Computed values

We ran HSEsol on PrAuPb (space group P63mc) and found that its computed band gap is 0.00 eV.
We ran r2SCAN+D3(BJ) on SnBiTe3 (space group R-3) and found that its computed band gap is 0.43 eV.
When PbZn4Te2Se3 (space group Cm) is calculated with HSE06, the computed band gap is 2.04 eV.
When Ag2ZnSiSe2S2 (space group C2) is calculated with optPBE-vdW, the computed band gap is 1.07 eV.
We ran LDA on orthorhombic Ag2GeTe3 (space group Cmc2_1, No. 36) (remark: doubtful: the gap is so narrow that the bands may be crossed or inverted) and found that its computed band gap is 0.08 eV. Experimentally, Ag2GeTe3 (phase not stated) has a band gap of 0.25 eV (electrical).
When monoclinic AlCTaZr (space group Cm, No. 8) is calculated with HSE06, the computed band gap is 0.00 eV.
When scheelite-type BaWO4 (space group I41/a) (at 3 GPa) is calculated with HSE03+SOC, the computed band gap is 6.01 eV.
When tetragonal AgAl2LiSe4 (space group I-42m, No. 121) is calculated with HSE06, the computed band gap is 2.55 eV.
When monoclinic Pt2SSe3 (space group Cm, No. 8) is calculated with LDA, the computed band gap is 0.00 eV.
We ran HSE06 on cubic zinc(II) oxide (space group F-43m, No. 216) (+1.2% [001] uniaxial strain) and found that its computed band gap is 2.36 eV. In experiments on unstrained ZnO (zinc blende, F-43m), the band gap is 3.27 eV.
We ran WC on BaAg2SnS4 (space group I222) and found that its computed band gap is 0.38 eV. Experiment gives BaAg2SnS4 (I222) a band gap of 1.77 eV (orthorhombic, single crystal).
We ran GGA-PBEsol on cubic Al2CuPd (space group Fm-3m, No. 225) and found that its computed band gap is 0.00 eV.
When rhombohedral As2SSe2 (space group R-3m, No. 166) (biaxially strained by -2.25% in the (0001) plane, cell otherwise fixed) is calculated with rev-vdW-DF2, the computed band gap is 0.38 eV. Experimentally, unstrained As2SSe2 (amorphous) has an optical gap of 1.62 eV (298 K, photon energy where absorption coefficient is about 8 cm-1, optical transmission).
We ran optB88-vdW on AuGeTaO5 (space group C2/c) and found that its computed band gap is 1.31 eV.
We ran revM06 on tetragonal O6SnSr2Ti (space group I4/m, No. 87) and found that its computed band gap is 7.02 eV.
When SrCa2Ag (space group P4mm) is calculated with LDA, the computed band gap is 0.00 eV.
When LaCuOSe (space group P4/nmm) (on the lattice of LaCuOTe) is calculated with HSE06, the computed band gap is 2.08 eV. Measurements on unstrained LaCuOSe (P4/nmm) find a band gap of 2.8 eV (powder, diffuse reflectance absorption edge).
We ran HSE06 on NiVP2 (space group P63/mmc) and found that its computed band gap is 0.00 eV.
When SrIn2P2 (space group P63/mmc) is calculated with HSE06, the computed band gap is 0.97 eV.
We ran r2SCAN+D3(BJ) on Hg3STe2 (space group Cmc21) and found that its computed band gap is 0.00 eV.
When chalcopyrite zinc tin nitride (pressure: 5 GPa) is calculated with r2SCAN+D3(BJ)-ATM, the computed band gap is 0.49 eV.
We ran AM05 on tetragonal dinickel boride (space group I4/mcm, No. 140) (-2.4% [001] uniaxial strain) and found that its computed band gap is 0.00 eV. In the lab, unstrained Ni2B (I4/mcm) shows a band gap of 0 eV (metallic, no gap).
We ran B1WC on monoclinic AlGa2InSe3Te (space group Cm, No. 8) (+1.6% biaxial strain parallel to (100)) and found that its computed band gap is 1.14 eV.
We ran HSE03 on L12 Fe3Ga (space group Pm-3m) (-1% biaxial strain in the (001) plane) and found that its computed band gap is 0.00 eV.
When tetragonal C6HfNb3Ta2 (space group P4mm, No. 99) is calculated with LDA, the computed band gap is 0.00 eV.
When hexagonal Ta3Te4 (space group P6_3/m, No. 176) is calculated with HSE06, the computed band gap is 0.00 eV.
We ran HSE06 on orthorhombic C3Mo2W (space group Amm2, No. 38) and found that its computed band gap is 0.00 eV.
We ran r²SCAN on rhombohedral Al5As2P2Sb (space group R3m, No. 160) and found that its computed band gap is 0.59 eV.
We ran HISS on Rb4SnGe3Sb2Bi2 (space group Cm) and found that its computed band gap is 0.44 eV.
When V4InGa (space group C2/m) is calculated with HSE12s+SOC, the computed band gap is 0.00 eV.
We ran HSE06 on Cu3Ge (space group I4/mmm) and found that its computed band gap is 0.00 eV.
When Ti2Pt2GeSi (space group R3m) (-1.5% uniaxial strain along [0001]) is calculated with HSE06, the computed band gap is 1.60 eV.